Simulation summary

We ran DFT-r2SCAN on orthorhombic Sc₄BiSe₃ (Pmmm, no. 47) and found that its ΔHf is -1.52 eV per atom.
When orthorhombic In₃Sr₇N₂ (Cmmm, no. 65) is calculated with DFT-r2SCAN, the ΔHf is -0.63 eV per atom.
When delafossite LaCuO2 (R-3m) is calculated with DFT-r2SCAN, the ΔHf is -2.51 eV per atom.
We ran HSEsol on triclinic Ni₇CuS₁₆ (P1̄, no. 2) and found that its ΔHf is -0.58 eV per atom.
We ran DFT-r2SCAN on rhombohedral triiron aluminide (R3̄m, no. 166) and found that its ΔHf is -0.19 eV per atom. When Fe3Al (Fm-3m) is measured, the formation enthalpy is -78 kJ/mol (assessed experimental data).
When rhombohedral GaZnAsS (R3m, no. 160) is calculated with DFT-r2SCAN, the ΔHf is -0.68 eV per atom.
We ran DFT-r2SCAN on hexagonal Mo₃KSe₃ (P6₃/m, no. 176) and found that its ΔHf is -0.84 eV per atom.
We ran DFT-r2SCAN on orthorhombic Ti₃S (Cmcm, no. 63) (no spin) and found that its ΔHf is -0.92 eV per atom.
We ran DFT-HSE06 on tetragonal SnHgAg₂S₄ (I4̄2m, no. 121) and found that its ΔHf is -0.32 eV per atom.
When monoclinic PtRh₄₈W₂₃ (Pm, no. 6) (no spin) is calculated with DFT-r2SCAN, the ΔHf is -0.26 eV per atom.
We ran DFT-r2SCAN on cubic Mo₇Ca₈Sr₈Ba₈SeO₄₈ (F4̄3m, no. 216) and found that its ΔHf is -2.85 eV per atom.
When tetragonal Sc₃LiO₄ (I4/mmm, no. 139) is calculated with r²SCAN+rVV10, the ΔHf is -3.26 eV per atom.